First-principles data

Li2VBiO6 (space group R3) was studied in PBEsol, where its volume equals 11.0 Å^3/atom.
Cd2HfGeO6 (space group R3, No. 146) was studied in PBE, where its volume equals 12.7 Å^3/atom.
O3-potassium chromium disulfide (ferromagnetic) was studied in r²SCAN, where its volume equals 20.4 Å^3/atom. Experimentally, KCrS2 (R-3m) has a volume of 19.99 Å³/atom (diffraction).
TaNb2WO8 (tantalum niobium tungsten oxide) (space group P-1, No. 2) (-2% uniaxial strain parallel to [010]) was studied in PET-OMat-S (machine-learned potential), where its volume equals 12.3 Å^3/atom.
the Mn-Fe-Co-Ni compound MnFe2Co2Ni7 (space group Pmmm, No. 47) was studied in PBE, where its volume equals 11.2 Å^3/atom.
Si5Ge3Sn2 (space group R3m, No. 160) ((0001) plane strained biaxially by +1.5%) was studied in GFN1-xTB (tight binding), where its volume equals 25.1 Å^3/atom.
Within PBEsol, CsGaOSe (space group Pmm2, No. 25) is found to have a volume of 24.8 Å^3/atom.
tetragonal rutile vanadium(IV) oxide ((001) plane strained biaxially by +2.4%) was studied in SevenNet-0 (machine-learned potential), where its volume equals 10.6 Å^3/atom. Experiment gives unstrained VO2 (P42/mnm) a volume of 9.77 Å³/atom (diffraction).